Simulation summary

When Bi2Cd (space group I4_122) is calculated with PET-MAD-S 1.6 (machine-learned potential) (remark: without LO-TO splitting), the maximum zone-center phonon frequency (no LO-TO splitting) is 119 cm⁻¹.
When In7AlP8 (space group P-42m) is calculated with PET-OMat-S (machine-learned potential) (remark: without LO-TO splitting), the maximum zone-center phonon frequency (no LO-TO splitting) is 395 cm⁻¹.
When BaSrHf2O6 (space group Pmm2) is calculated with DFT-PBE (remark: without LO-TO splitting), the maximum zone-center phonon frequency (no LO-TO splitting) is 746 cm⁻¹.
As measured, CuI (F-43m) has a highest zone-centre phonon of 126 cm⁻¹ (300 K, inelastic neutron scattering). We ran DFT-PBEsol on gamma-CuI (remark: without LO-TO splitting) and found that its maximum zone-center phonon frequency (no LO-TO splitting) is 145 cm⁻¹.